First-principles data

HSE06@PBE predicts that ordered Si₂.₅Ge₀.₅N₄ [#6] (+0.75% biaxial strain in the (001) plane) has a calculated bandgap of 5.32 eV.

LDA predicts that InBN2 [R3] (at 5 GPa) (remark: doubtful: the gap is so narrow that the bands may be crossed or inverted) has a calculated bandgap of 0.04 eV.

PBE0 gives ilmenite-type MnSnO₃ (+1.5% uniaxial strain along [1-100]) a calculated bandgap of 3.00 eV.

PBEsol+D3 predicts that A-La₂O₃ has a calculated bandgap of 3.78 eV. When it is measured, the band gap is 6.0 eV (approximate).

AM05 gives Be₂Zn₂STe₃ [#8] a calculated bandgap of 1.46 eV.

vdW-DF2 predicts that WVO4 [Cmmm] (no spin) has a calculated bandgap of 0.00 eV.

HSEsol gives Bi4AsTe4I [C2/m] (+2% biaxial strain in the (100) plane) (remark: doubtful: the step to a band edge, which was taken from another method's bands, may not hold here) a calculated bandgap of 0.00 eV.

HSE gives BaCuTeF [#129] a calculated bandgap of 1.89 eV. As measured, BaCuTeF (P4/nmm) has a band gap of 2.3 eV (298 K, bulk sample).

r2SCAN+rVV10 predicts that SiCO₄ [#65] (at 15 GPa) has a calculated bandgap of 2.30 eV.

GLLB-SC predicts that ordered In₀.₇₅Al₀.₂₅P [#8] (-2.4% uniaxial strain along [001], other dimensions held) has a calculated bandgap of 2.20 eV. Measurements on In0.75Al0.25P (alloy, P63mc) find a band gap of 2.05 eV (nanostructure, 300 K, cathodoluminescence).

HSE03 predicts that CrAsO4 [I-4] has a calculated bandgap of 0.00 eV.

rev-vdW-DF2 gives ordered Ge₂.₅Sn₀.₅N₄ [#216] a calculated bandgap of 1.40 eV.

LDA gives a sheet of ZnGeI6 a calculated bandgap of 0.20 eV.

PBE0@PBE gives ordered W₀.₅Mo₀.₅S₂ [#187] (+1.5% biaxial strain in the (0001) plane) a calculated bandgap of 1.82 eV. When unstrained W0.5Mo0.5S2 (alloy, P63/mmc) is measured, the band gap is 1.4 eV (photoluminescence at ambient conditions).

GGA-PBEsol predicts that MgCdSn₂Se₄ [#65] (+1.6% uniaxial strain along [001]) has a calculated bandgap of 0.00 eV.

r²SCAN gives Hf2Zr2CN3 [Imm2] a calculated bandgap of 0.00 eV.